elemental silver; DFT (PBEsol) (remark: doubtful); density of electronic states g(E) within roughly 0.4 eV on either side of the Fermi level 0.265 states/eV per atom
BiSb3Se4Te2 (space group Pm), isolated sheet, 2 monolayers; SCAN (remark: doubtful); VBM depth below vacuum 5.51 eV
BiSbSe2Te (space group R-3m), isolated sheet, 2 monolayers; PBEsol+D3; EA 4.85 eV
BiSbI6 (space group P312); PBE+D3(BJ) (remark: without LO-TO splitting); highest phonon wavenumber at q = 0 (without LO–TO splitting) 151 1/cm
palladium monosilicide (space group P4/nmm); r2SCAN meta-GGA; density of electronic states g(E) within roughly 0.2 eV on either side of the Fermi level 0.234 states/eV per atom; average v_F 7.466 10⁵ m/s
cubic boron monophosphide; GW (G0W0 from PBE); calculated band gap 1.97 eV; vs lab value: band gap 2.1 eV (zincblende, 300 K)
ordered Ge0.5Si2.5N4 (space group Pm), neutral nitrogen vacancy defect (Vac(N)) (site 2 of 8), periodic cell with 28 atoms; DFT (PBEsol) (remark: doubtful: the moment doesn't fit the electron count, so bands are partly filled on this k-mesh); total spin moment m_s of the cell 0.875 μ_B; max. atomic spin moment m_s 0.061 μ_B
AlIn2Ga3As6 (space group Cm); PBE+D3(BJ) (remark: doubtful: it includes the strain energy of another functional's geometry); E_mix (ref. InGaAs2 and AlGaAs2, both Cm) 8.301 meV per atom
Hf3C2N (010) (space group Immm), 6.8 Å thick layer; AM05; density of electronic states g(E) within roughly 0.2 eV on either side of the Fermi level 0.240 states/eV per atom
Be3Te2S (space group Cc), substitutional boron on the beryllium site (B(Be)) (site 3 of 3), on 1 of 18 sublattice sites; DFT (PBEsol); substitution energy E_sub 3.08 eV
ordered Hf0.5Zr0.5Se2 (11-20) (space group R-3m), 5.0 Å thick layer; DFT (PBEsol); average distance from each atom to its closest neighbor 2.614 Å; geometric slab thickness excluding atomic radii 2.986 Å; shortest interatomic distance d_min 2.602 Å
Ti2Sn2AsSe7 (space group P3m1), middle one of the dopant pairs; PBE+D3(BJ); pair interaction energy (negative = attractive) -0.224 eV
Zn2InGa3Te8 (space group C2); DFT (PBEsol) (remark: doubtful); electron band mass 0.12 m_0
InAlO3 (space group R3c); RPBE+D3 (remark: doubtful); reciprocal of the direction-averaged inverse hole effective mass 2.712 m_0
LaCuNCl (space group R3m); DFT (PBE); a-axis length 4.013 Å; c-axis length 20.25 Å; density ρ 4.443 g/cm^3; average distance from each atom to its closest neighbor 2.060 Å
Bi2SSeTe (space group R3m), isolated sheet, 1 monolayer; HSE06@PBE; calculated smallest valence-to-conduction band gap at the same k-point 1.681 eV
NaCl-type yttrium monosulphide (001), 8.3 Å thick layer; r²SCAN+rVV10; work function φ 2.31 eV
lead zirconate titanate 50/50 (space group Pmm2), substitutional thallium on the lead site (Tl(Pb)), on 1 of 8 sublattice sites; r2SCAN meta-GGA (remark: doubtful: it includes the strain energy of another functional's geometry); substitution energy E_sub 2.10 eV
ordered Sc0.25In0.75N (space group Pm-3m), neutral hydrogen interstitial (H(i)), 32-atom cell, μ_i = μ_i(pure element); PET-OMat-S (machine-learned potential); formation enthalpy 0.84 eV
Mg3Cd, (111) film, about 8 Å thick, with Hg for the outermost Cd; DFT-LDA; work function φ 4.04 eV
Sb2SeTe2 (space group R-3m); HSE06 hybrid DFT; calculated smallest valence-to-conduction band gap at the same k-point 0.429 eV; vs lab value: Sb2SeTe2 (alloy, R-3m): band gap 0.38 eV (4.2 K, infrared transmission)
Si2As2O (space group Cmc21), (010) surface, 9.5 Å film; DFT (PBEsol); specific surface energy 0.61 J m⁻²
HfVO4 (space group Cmmm), (100) surface, 6.5 Å film; DFT-LDA; total magnetic moment per atom 0.17 μB per atom
CoBi2Se4 (space group R-3m), sheet, 1 layer; rev-vdW-DF2; density of electronic states g(E) within roughly 0.2 eV on either side of the Fermi level 0.357 states/eV per atom; spin polarisation near the Fermi level 81.26 %; max. atomic spin moment m_s 0.869 μ_B